{"formula": "C20H13Br2As", "sg": "P-1, no. 2", "xc": "HSE06+D3", "average volume per atom [Å3/atom]": 12.1}
{"formula": "TiPtO4", "sg": "Imm2, no. 44", "xc": "LDA", "density of states within about 0.4 eV of the Fermi energy [states/eV per atom]": 0.180}
{"formula": "Fe4CoNi15", "sg": "P4/mmm, no. 123", "case": "-2% axial strain in the [110] direction", "xc": "GGA-PBEsol", "lattice parameter along the a axis [Å]": 3.445, "lattice parameter c [Å]": 17.67, "ρ [g/cm³]": 9.212, "mean nearest-neighbour distance [Å]": 2.411, "shortest Ni–X distance (X in the first shell) [Å]": 2.411, "longest Ni–neighbour distance in the first coordination sphere [Å]": 2.471}
{"formula": "Pb5SO8", "sg": "P21/c, no. 14", "case": "+2% equibiaxial strain in (001), other strain components zero", "xc": "HSE06", "calculated band-gap energy [eV]": 3.39}
{"formula": "Ta2O5", "sg": "Pnma, no. 62", "experimental value": "Ta2O5 (Amm2): band gap 4.0 eV (powder, diffuse reflectance)", "xc": "r²SCAN", "calculated minimum vertical band gap [eV]": 3.266}
{"formula": "TaNi7", "sg": "Fm-3m, no. 225", "xc": "revTPSS", "calculated band-gap energy [eV]": 0.00}
{"formula": "MnP-type VS", "case": "-1.6% axial strain in the [100] direction", "xc": "PBEsol+DMFT", "maximum dynamically screened moment of a d shell in the paramagnetic state [μB]": 0.443, "maximum equal-time d-shell moment [μB]": 1.902, "quasiparticle mass enhancement factor m*/mb": 1.524}
{"formula": "Ba2YAgO4", "sg": "P4/mmm, no. 123", "case": "under an applied pressure of 20 GPa", "xc": "HSE06", "calculated minimum vertical band gap [eV]": 2.626}
{"formula": "CoMnS3", "sg": "P21/m, no. 11", "xc": "r²SCAN", "density of states within about 0.2 eV of the Fermi energy [states/eV per atom]": 0.422, "spin polarization ratio near the Fermi energy [%]": -35.43, "maximum spin magnetic moment on a single atom [μB]": 2.744}
{"formula": "cubic SrTiO3", "sg": "Pm-3m, no. 221", "case": "(111) biaxial strain, ε = -2.4%", "experimental value": "unstrained SrTiO3 (Pm-3m): electronic permittivity 6.1 (from refractive index squared), refractive index 2.49 (average index); unstrained SrTiO3 (phase not stated): size of the birefringence 0.001 (single crystal, 99% 18O-substituted, ferroelectric, approximate low-temperature maximum, zero field, rotating analyzer)", "xc": "GGA-PBEsol", "average high-frequency dielectric constant": 6.283, "directionally averaged long-wavelength refractive index": 2.506, "birefringence Δn (ne − no)": 0.024}
{"formula": "Na2Hg2GeSn", "sg": "P-6m2, no. 187", "xc": "r²SCAN", "R(589 nm) [%]": 54.05, "n at 589 nm": 3.776, "k at 589 nm": 3.171, "n at 193 nm": 0.698, "k at 193 nm": 1.654}
{"formula": "CoPb2", "sg": "C2/m", "xc": "PET-OMat-S (machine-learned potential)", "enthalpy of formation [eV atom⁻¹]": 0.30}
{"formula": "ordered GaP0.6As0.4", "sg": "C2, no. 5", "xc": "r²SCAN", "optical transition energy (median) [eV]": 4.638}
{"formula": "PbInN", "sg": "P4/nmm, no. 129", "xc": "revTPSS", "calculated band-gap energy [eV]": 0.00}
{"formula": "Co3RuNi4Si4", "sg": "Pm", "xc": "r²SCAN", "net magnetization [Bohr magnetons per atom]": 0.33}
{"formula": "TaNi4Al5", "sg": "P4/mmm, no. 123", "case": "(001) biaxial strain, ε = +1.5%", "xc": "r²SCAN", "average volume per atom [Å3/atom]": 12.8}
{"formula": "ZrRu2Sn", "sg": "Fm-3m", "xc": "GGA-PBEsol", "polycrystalline Poisson's ratio ν (Hill average)": 0.280, "vL (polycrystal) [km s⁻¹]": 5.858, "transverse elastic wave velocity in the polycrystal [km s⁻¹]": 3.238, "Debye temperature from elastic constants [K]": 423.5}
{"formula": "ZrPtGe", "sg": "Pnma, no. 62", "case": "(001) biaxial strain, ε = -1%", "xc": "r²SCAN", "longest Ge–neighbour distance in the first coordination sphere [Å]": 2.879, "strain perpendicular to the (001) plane [%]": 0.778}
{"formula": "ordered Si0.5Sn0.5", "sg": "Cm, no. 8", "xc": "HSE06", "calculated band-gap energy [eV]": 0.00}
{"formula": "ordered Sc0.75In0.25N", "sg": "Pm-3m, no. 221", "case": "(001) biaxial strain, ε = +2%", "xc": "GGA-PBEsol", "remark": "doubtful", "static k value": 98.2}
{"formula": "AuCu7", "sg": "Fm-3m, no. 225", "xc": "WC", "polycrystalline Poisson's ratio ν (Hill average)": 0.353, "vL (polycrystal) [km s⁻¹]": 4.701, "transverse elastic wave velocity in the polycrystal [km s⁻¹]": 2.239, "Debye temperature from elastic constants [K]": 325.7}
{"formula": "PbS", "sg": "I4/mmm, no. 139", "experimental value": "PbS (Fm-3m): volume 25.91 Å³/atom (150 K, diffraction)", "xc": "LDA", "average volume per atom [Å3/atom]": 25.3}
{"formula": "TaRhCoZn", "sg": "F-43m", "case": "+3.6% biaxial strain in the (110) plane", "xc": "r²SCAN", "calculated band-gap energy [eV]": 0.00}
{"formula": "SrCo2NiF8", "sg": "P2/m, no. 10", "xc": "HISS", "remark": "not the ground state", "net magnetization [Bohr magnetons per atom]": 0.67}